According to MACE-MPA-0 (machine-learned potential), Cd3Mn2Te5 (space group R-3m, #166) (remark: not the ground state; without LO-TO splitting) has a highest Γ-point phonon frequency of 150 cm^-1.
According to r2SCAN meta-GGA, Ir3In (space group Pm-3m, #221) (remark: without LO-TO splitting) has a highest Γ-point phonon frequency of 202 cm^-1.
According to DFT (PBEsol), Y6ScAlN8 (space group C2/m) (remark: doubtful: the gap is so narrow that the bands may be crossed or inverted) has a computed band gap of 0.1 eV.
According to DFT (PBEsol), Pb6HgZnSe8 (space group P2/m, #10) has a computed band gap of 0.7 eV.
At the DFT (PBEsol) level, SiGe (space group Imm2, #44) (+1% biaxial strain in (010), no Poisson relaxation) shows an average nearest-neighbor distance of 2.405 Å, a distance from silicon to the closest atom in its first coordination shell of 2.386 Å and a distance from Si to its farthest first-shell neighbor of 2.419 Å.
According to DFT (PBEsol), NaBiTi2O6 (space group R3, #146) (under uniaxial strain of +0.8% in the [0001] direction) has a strain energy of 0.362 meV per atom and an applied uniaxial stress (σ > 0 for tension) of 1.234 GPa.
Measurements on Ni (Fm-3m) find a volume of 10.94 Å³/atom (diffraction). According to r2SCAN meta-GGA, Ni (space group Fm-3m) (spins ferromagnetic) has an atomic volume of 11 Å³ per atom.
According to DFT (PBEsol), Bi2RuFeO6 (space group R3) (remark: not the ground state) has an atomic volume of 12 Å³ per atom.
According to PET-MAD-S 1.6 (machine-learned potential), Cd5S3Se2 (space group R3m, #160) (-1.5% isotropic strain within the (11-20) plane) has an atomic volume of 26 Å³ per atom.
According to DFT (PBEsol), SrSiSb (space group R3, #146) has an atomic volume of 29 Å³ per atom.
At the CHGNet 0.3.0 (machine-learned potential) level, CrPtO2 (space group C2/m, #12) (+2% isotropic strain within the (010) plane) shows an atomic volume of 12 Å³ per atom.
According to MACE-MPA-0 (machine-learned potential), Pt2Ge (space group P63/mmc, #194) has an atomic volume of 16 Å³ per atom.